First-principles data

LiSbSe2 in I41/amd, tetragonal, biaxially strained by +0.75% in the (100) plane by r²SCAN => unit cell dimension c 11.55 Å, ρ 5.120 g cm⁻³, mean nearest-neighbour (NN) spacing 2.824 Å, shortest bond length from Se to its first coordination sphere 2.824 Å, maximum distance from Se to its first-shell neighbors 2.931 Å, lattice strain perpendicular to the (100) planes -0.171 %
WMoN2 in P3m1, trigonal, biaxially strained by -0.5% in the (10-10) plane by PBEsol => unit cell dimension c 11.35 Å, ρ 12.95 g cm⁻³, mean nearest-neighbour (NN) spacing 2.141 Å, shortest bond length from W to its first coordination sphere 2.118 Å, maximum distance from W to its first-shell neighbors 2.224 Å, lattice strain perpendicular to the (10-10) planes 0.379 %
manganese monoselenide (MnSe) in P63/mmc, hexagonal by PBEsol (remark: doubtful) => unit cell dimension c 6.035 Å [experimental value: a = 3.87, c = 6.3 Å (NiAs type, powder, 4.2 K, neutron diffraction)]
Li4VH4 in I4/m, tetragonal by PBEsol (remark: not the ground state; doubtful) => unit cell dimension c 3.993 Å
B2NSb in P-6m2, hexagonal by r2SCAN+rVV10 (remark: doubtful: two programs disagree under rev-vdW-DF2) => unit cell dimension c 7.427 Å
Ge3Sn in R3m, rhombohedral, uniaxially strained by -3% along [11-20] by PBE => unit cell dimension c 20.90 Å, ρ 5.272 g cm⁻³, mean nearest-neighbour (NN) spacing 2.534 Å, shortest bond length from Ge to its first coordination sphere 2.492 Å, maximum distance from Ge to its first-shell neighbors 2.685 Å, mean lateral strain ε_lat 0.693 %
Cs2Cd2Cl3Br3 in P-6m2, hexagonal, biaxially strained by +3% in the (10-10) plane by PBE => unit cell dimension c 6.965 Å, ρ 3.800 g cm⁻³, mean nearest-neighbour (NN) spacing 2.950 Å, shortest bond length from Cl to its first coordination sphere 2.673 Å, maximum distance from Cl to its first-shell neighbors 2.688 Å, lattice strain perpendicular to the (10-10) planes -1.756 %
Sn2Te2SeS in Pm by PBE (remark: doubtful) => unit cell dimension c 6.941 Å
MnFe4Pd2Ni3 in P4mm, tetragonal, uniaxially strained by +1.5% along [100] by PBE => unit cell dimension c 17.77 Å, ρ 8.762 g cm⁻³, mean nearest-neighbour (NN) spacing 2.560 Å, shortest bond length from Fe to its first coordination sphere 2.509 Å, maximum distance from Fe to its first-shell neighbors 2.690 Å, mean lateral strain ε_lat -0.427 %
tungsten(IV) sulfide (WS2) in P63/mmc, hexagonal, uniaxially strained by -1% along [11-20] by PBE+D3(BJ) => unit cell dimension c 12.16 Å, ρ 7.926 g cm⁻³, mean nearest-neighbour (NN) spacing 2.402 Å, shortest bond length from W to its first coordination sphere 2.402 Å, maximum distance from W to its first-shell neighbors 2.410 Å, mean lateral strain ε_lat 0.165 % [experimental value: unstrained WS2 (P63/mmc): a = 3.158, c = 12.34 Å (single crystal, X-ray diffraction), density = 7.4 g/cm³]
Co5Ag6Cu in P3m1, -1.2% biaxial strain in the (10-10) plane by PBE => unit cell dimension c 26.57 Å, ρ 9.655 g cm⁻³, mean nearest-neighbour (NN) spacing 2.602 Å, shortest bond length from Cu to its first coordination sphere 2.711 Å, maximum distance from Cu to its first-shell neighbors 2.757 Å, lattice strain perpendicular to the (10-10) planes 1.014 %
Sn2GeTe3 in P-3m1, trigonal, biaxially strained by +1.6% in the (10-10) plane by PBEsol => unit cell dimension c 10.84 Å, ρ 6.480 g cm⁻³, mean nearest-neighbour (NN) spacing 3.059 Å, shortest bond length from Te to its first coordination sphere 2.983 Å, maximum distance from Te to its first-shell neighbors 3.151 Å, lattice strain perpendicular to the (10-10) planes -1.259 %
HfSSe in P-3m1, trigonal by PBE+D3(BJ) (remark: doubtful) => unit cell dimension c 11.84 Å [experimental value: c = 6.061 Å (CdI2 type)]
chalcopyrite silver selenogallate in I-42d, tetragonal, uniaxially strained by -0.8% along [100] by PBEsol => unit cell dimension c 11.19 Å, ρ 5.703 g cm⁻³, mean nearest-neighbour (NN) spacing 2.476 Å, shortest bond length from Ga to its first coordination sphere 2.435 Å, maximum distance from Ga to its first-shell neighbors 2.437 Å, mean lateral strain ε_lat 0.329 % [experimental value: unstrained AgGaSe2 (chalcopyrite, I-42d): a = 5.985, c = 10.9 Å (298 K), density = 5.84 g/cm³ (X-ray)]
4H-germanium in P63/mmc, hexagonal, biaxially strained by +3% in the (10-10) plane by PBEsol => unit cell dimension c 13.56 Å, ρ 5.027 g cm⁻³, mean nearest-neighbour (NN) spacing 2.475 Å, shortest bond length from Ge to its first coordination sphere 2.475 Å, maximum distance from Ge to its first-shell neighbors 2.536 Å, lattice strain perpendicular to the (10-10) planes -1.658 % [experimental value: unstrained Ge (4-layer polytype, P63/mmc): a = 3.99, c = 13.107 Å (powder X-ray diffraction refinement); unstrained Ge (Fd-3m): density = 5.33 g/cm³ (300 K)]
CsPbBr2I in P4/mmm, tetragonal, biaxially strained by +1.6% in the (100) plane by PBEsol => unit cell dimension c 6.383 Å, ρ 4.659 g cm⁻³, mean nearest-neighbour (NN) spacing 3.244 Å, shortest bond length from Pb to its first coordination sphere 2.929 Å, maximum distance from Pb to its first-shell neighbors 3.192 Å, lattice strain perpendicular to the (100) planes -0.385 %
NiO in P42/mmc, -2% uniaxial strain along [100] by PBEsol => unit cell dimension c 4.992 Å, ρ 6.530 g cm⁻³, mean nearest-neighbour (NN) spacing 1.857 Å, shortest bond length from Ni to its first coordination sphere 1.854 Å, maximum distance from Ni to its first-shell neighbors 1.867 Å, mean lateral strain ε_lat 0.489 % [experimental value: unstrained NiO (bunsenite, Fm-3m): density = 6.898 g/cm³ (mineral, specific gravity)]
Sr2HfSnO6 in I4/m, tetragonal, uniaxially strained by -3% along [110] by PBE => unit cell dimension c 8.370 Å, ρ 6.952 g cm⁻³, mean nearest-neighbour (NN) spacing 2.169 Å, shortest bond length from Sr to its first coordination sphere 2.613 Å, maximum distance from Sr to its first-shell neighbors 2.850 Å, mean lateral strain ε_lat 0.649 %
ZnPbO2 in P4mm, +2% uniaxial strain along [100] by rev-vdW-DF2 => unit cell dimension c 4.068 Å, ρ 7.730 g cm⁻³, mean nearest-neighbour (NN) spacing 2.113 Å, shortest bond length from O to its first coordination sphere 2.007 Å, maximum distance from O to its first-shell neighbors 2.064 Å, mean lateral strain ε_lat -1.005 %
Cu2GaAlSe4 in I-4, +1.5% uniaxial strain along [100] by PBEsol => unit cell dimension c 10.99 Å, ρ 5.208 g cm⁻³, mean nearest-neighbour (NN) spacing 2.401 Å, shortest bond length from Cu to its first coordination sphere 2.392 Å, maximum distance from Cu to its first-shell neighbors 2.394 Å, mean lateral strain ε_lat -0.566 %
indium(II) telluride (InTe) in P63/mmc, hexagonal, uniaxially strained by +0.8% along [11-20] by PBE+D3(BJ) => unit cell dimension c 17.55 Å, ρ 5.658 g cm⁻³, mean nearest-neighbour (NN) spacing 2.825 Å, shortest bond length from Te to its first coordination sphere 2.860 Å, maximum distance from Te to its first-shell neighbors 2.863 Å, mean lateral strain ε_lat -0.199 % [experimental value: unstrained InTe (I4/mcm): density = 6.29 g/cm³ (298 K)]
Ni2Cu3Al3 in C2/m, monoclinic, biaxially strained by +1.5% in the (010) plane by r²SCAN (remark: doubtful) => unit cell dimension c 6.289 Å, shortest bond length from Ni to its first coordination sphere 2.418 Å, maximum distance from Ni to its first-shell neighbors 2.850 Å
PtSeTe in P3m1, trigonal, biaxially strained by -1.2% in the (10-10) plane by rev-vdW-DF2 => unit cell dimension c 4.984 Å, ρ 9.986 g cm⁻³, mean nearest-neighbour (NN) spacing 2.616 Å, shortest bond length from Se to its first coordination sphere 2.594 Å, maximum distance from Se to its first-shell neighbors 2.609 Å, lattice strain perpendicular to the (10-10) planes 0.891 %
tungsten(VI) sulfide (WS3) in P4/nmm, tetragonal by PBE (remark: doubtful) => unit cell dimension c 6.471 Å